DFT-r2SCAN predicts that trigonal ThCu2P2 (P-3m1, #164) has a volume of 18.1 Å3/atom. As measured, it has a volume of 18.18 Å³/atom (diffraction). DFT-HSE06 predicts that LaCuOS (P4/nmm) has a volume of 17.0 Å3/atom. When it is measured, the volume is 17.00 Å³/atom (diffraction). DD-r2SCANH with spin-orbit coupling gives orthorhombic bismuth triiodide (Cmcm, #63) a theoretical electronic band gap of 1.65 eV. In the lab, BiI3 (R-3) shows an optical gap of 1.73 eV (298 K, optical absorption). DFT-PBE gives orthorhombic AcOs (Cmcm, #63) a magnetization M of 0.00 μ_B/atom.